Simulation summary

## Pb2SnTiO6 (space group #44)
MACE-MPA-0 (machine-learned potential) results
lowest optical phonon at the zone centre (negative if imaginary): -42.04 cm⁻¹

## tungsten disulfide (WS2) (space group #194), +2% [11-20] uniaxial strain, lateral dimensions fixed
DFT (LDA) results
lowest optical phonon at the zone centre (negative if imaginary): 30.61 cm⁻¹

## CuPt-ordered InGaSb2 (space group R3m), +2% uniaxial strain along [11-20]
PET-OMat-S (machine-learned potential) results
lowest optical phonon at the zone centre (negative if imaginary): 30.29 cm⁻¹

## hexagonal GST-147, -2.4% isotropic strain within the (0001) plane
rVV10 results
lowest optical phonon at the zone centre (negative if imaginary): 16.25 cm⁻¹

## wurtzite BP (space group P63mc), -1% biaxial strain in the (0001) plane
PET-OMat-S (machine-learned potential) results
lowest optical phonon at the zone centre (negative if imaginary): 211.9 cm⁻¹

## yttrium orthoaluminate (YAlO3) (space group #155)
DFT-PBE results
lowest optical phonon at the zone centre (negative if imaginary): 123.7 cm⁻¹
mean electronic relative permittivity: 3.928
long-wavelength refractive index (mean over directions): 1.982
birefringence (extraordinary less ordinary index): -0.079
observed: YAlO3 (Pnma): refractive index 1.97 (mean index), size of the birefringence 0.017 (single crystal, at 589 nm); YAlO3 (orthorhombic distorted perovskite (Pbnm), Pnma): electronic permittivity 3.7 (single crystal, along c, 300 K, spectroscopic ellipsometry)

## GaAlSe3 (space group #12)
MACE-MPA-0+D3(BJ) (machine-learned potential) results
lowest optical phonon at the zone centre (negative if imaginary): -52.55 cm⁻¹

## 1T-NbSe2 (space group P-3m1), -0.5% biaxial strain in the (0001) plane
r2SCAN+rVV10 results
lowest optical phonon at the zone centre (negative if imaginary): 152.0 cm⁻¹

## Al2Cu (space group #164)
DFT-PBE results
lowest optical phonon at the zone centre (negative if imaginary): 158.2 cm⁻¹

## ordered Hf0.5Zr0.5O2 (space group #115)
CHGNet 0.3.0 (machine-learned potential) results
lowest optical phonon at the zone centre (negative if imaginary): -47.69 cm⁻¹

## Ba2TaRuO6 (space group P4/mmm)
MACE-MPA-0 (machine-learned potential) results
lowest optical phonon at the zone centre (negative if imaginary): 87.10 cm⁻¹

## zirconium ditelluride (ZrTe2) (space group #164), +1.5% isotropic strain within the (0001) plane
PBE+D3(BJ) results
lowest optical phonon at the zone centre (negative if imaginary): 101.0 cm⁻¹

## In2NiSn (space group #225)
PET-OMat-S (machine-learned potential) results
lowest optical phonon at the zone centre (negative if imaginary): -79.80 cm⁻¹

## β-germanium nitride (space group #176), biaxially strained by +1.5% in the (0001) plane, cell otherwise fixed
DFT-PBEsol results
lowest optical phonon at the zone centre (negative if imaginary): 105.3 cm⁻¹
mean electronic relative permittivity: 5.338

## AlTaO4 (space group R-3m)
PET-OMat-S+D3(BJ) (machine-learned potential) results
lowest optical phonon at the zone centre (negative if imaginary): -73.96 cm⁻¹

## ordered In0.5Ga0.5N (space group #115)
GFN1-xTB (tight binding) results
lowest optical phonon at the zone centre (negative if imaginary): 103.1 cm⁻¹